Computed values

SrSnO2 in Pmmn / BEEF-vdW / V/N 22.5 Å^3/atom
Zn6TiO8 in Fm-3m, -0.75% uniaxial strain along [111] / GGA-PBEsol / V/N 10.3 Å^3/atom
Sc3RuAg2 in P4/mmm, +2% uniaxial strain along [001] / r²SCAN / V/N 18.8 Å^3/atom
CuBiIn4 in P4/mmm / GGA-PBEsol / V/N 25.7 Å^3/atom
SrNbNO2 in P4mm / r²SCAN+D3(BJ)-ATM / V/N 13.8 Å^3/atom
ZrAg2In in P4mm / GGA-PBEsol / V/N 19.0 Å^3/atom
NbRu2 in Fd-3m / SG4 / V/N 15.1 Å^3/atom
NbAu2Zn3 in P4/mmm / HSE12s / V/N 16.0 Å^3/atom
MgInZr8Cu2 in I4/mmm / HISS / V/N 21.2 Å^3/atom
Ga2AlN3 in P63mc / r²SCAN / V/N 11.1 Å^3/atom
cinnabar (mercuric sulfide), -4.5% biaxial strain in the (10-10) plane / rev-vdW-DF2 / V/N 23.4 Å^3/atom [measured: unstrained HgS (P3221): volume = 23.55 Å³/atom (diffraction)]
YScCu2 in P4/mmm / DFT-LDA / V/N 17.6 Å^3/atom